half-Heusler LuAuSn: theory against experiment

### Volume
| source | value | notes |
|---|---|---|
| WC | 23.6 Å³/atom | calculated |
| DFT (PBEsol) | 23.5 Å³/atom | calculated |
| r²SCAN+rVV10 | 23.66 Å³/atom | calculated |
| PW91 | 24.56 Å³/atom | calculated |
| CHGNet 0.3.0 (machine-learned potential) | 24.52 Å³/atom | calculated |
| SCAN | 23.31 Å³/atom | calculated |
| DFT (r2SCAN) | 24.03 Å³/atom | calculated |
| DFT (PBE) | 24.6 Å³/atom | calculated |
| SevenNet-0 (machine-learned potential) | 24.6 Å³/atom | calculated |
| PBEsol+SOC | 23.39 Å³/atom | calculated |
| PET-OMAD-S (machine-learned potential) | 23.64 Å³/atom | calculated |
| MACE-MPA-0 (machine-learned potential) | 24.4 Å³/atom | calculated |
| DFT-LDA | 22.8 Å³/atom | calculated |
| BEEF-vdW | 25.18 Å³/atom | calculated |
| expt. | 23.58 Å³/atom | diffraction |

### Lattice constant a
| source | value | notes |
|---|---|---|
| DFT (PBEsol) | 6.558 Å | calculated |
| DFT (r2SCAN) | 6.61 Å | calculated |
| DFT (PBE) | 6.658 Å | calculated |
| expt. | 6.565 Å | X-ray diffraction |
| expt. | 6.563 Å | MgAgAs type, X-ray powder diffraction |

### Mean speed of sound
| source | value | notes |
|---|---|---|
| DFT (r2SCAN) | 2.34 km/s | calculated |
| expt. | 2.217 km/s | polycrystal |